Calculated properties

Formula & System & Functional & Average volume per atom [A^3/atom] & experiment \\
\hline
rock-salt titanium mononitride & - & DFT-PBE & 9.6 & volume = 9.49 Å³/atom (diffraction) \\
cassiterite (stannic oxide) & [001] axis strained uniaxially by +1% & PET-MAD-S 1.6 (machine-learned potential) & 12.1 & unstrained SnO2 (P42/mnm): volume = 11.92 Å³/atom (diffraction) \\